monoclinic K₂CdGeS₄ [C2, monoclinic] by PBEsol (remark: without LO-TO splitting) => highest Γ-point phonon frequency 379 cm^-1
trigonal PbSiTeO₆ [P312, trigonal] by r2SCAN (remark: without LO-TO splitting) => highest Γ-point phonon frequency 744 cm^-1
orthorhombic Mo₂ZrN [Cmmm, orthorhombic] by HISS (remark: without LO-TO splitting) => highest Γ-point phonon frequency 570 cm^-1
rhombohedral SrIrZn₂ [R3m, rhombohedral], -1.5% equibiaxial strain in (0001) by PBEsol (remark: without LO-TO splitting) => highest Γ-point phonon frequency 250 cm^-1
tetragonal Al₄AsTe₃ [I4/mmm, tetragonal] by PBEsol (remark: without LO-TO splitting) => highest Γ-point phonon frequency 234 cm^-1
rhombohedral MgAcGeBr [R3̄m, rhombohedral], pressure: 0.5 GPa by r2SCAN+D3(BJ) (remark: without LO-TO splitting) => highest Γ-point phonon frequency 283 cm^-1
tetragonal CaCo₂SiSb [I4mm, tetragonal], -1.2% equibiaxial strain in (001) by HSE06 (remark: without LO-TO splitting) => highest Γ-point phonon frequency 400 cm^-1
tetragonal Cs₂PbCl₂At₂ [I4/mmm, tetragonal], pressure: 3 GPa by PBEsol (remark: without LO-TO splitting) => highest Γ-point phonon frequency 203 cm^-1
triclinic Bi₄O₇ [P1̄, triclinic], +1% equibiaxial strain in (001) by PBEsol (remark: without LO-TO splitting) => highest Γ-point phonon frequency 620 cm^-1
rhombohedral VZrSnSe₆ [R3, rhombohedral] by rVV10 (remark: without LO-TO splitting) => highest Γ-point phonon frequency 252 cm^-1
cubic CuNiP [F4̄3m, cubic] by WC (remark: without LO-TO splitting) => highest Γ-point phonon frequency 350 cm^-1
rhombohedral Zr₃S₂Se₄ [R3, rhombohedral], pressure: 0.5 GPa by rVV10 (remark: without LO-TO splitting) => highest Γ-point phonon frequency 291 cm^-1
trigonal VCrC [P3m1, trigonal], in the unit cell of HfCrC by MACE-MPA-0 (machine-learned potential) (remark: without LO-TO splitting) => highest Γ-point phonon frequency 523 cm^-1
cubic MgNi₂Al [Fm3̄m, cubic] by PET-OMAD-S (machine-learned potential) (remark: without LO-TO splitting) => highest Γ-point phonon frequency 345 cm^-1
rhombohedral Ga₃Al₂N₃As₂ [R3m, rhombohedral] by PBEsol (remark: without LO-TO splitting) => highest Γ-point phonon frequency 681 cm^-1
hexagonal GaTe [P6₃/mmc, hexagonal], [112̄0]–[11̄00] shear strain: +5.4% by r2SCAN+D3(BJ) (remark: without LO-TO splitting) => highest Γ-point phonon frequency 288 cm^-1 [lab value: GaTe (P63/mmc): highest zone-centre phonon = 287.3 cm⁻¹ (film, 9 nm, Raman)]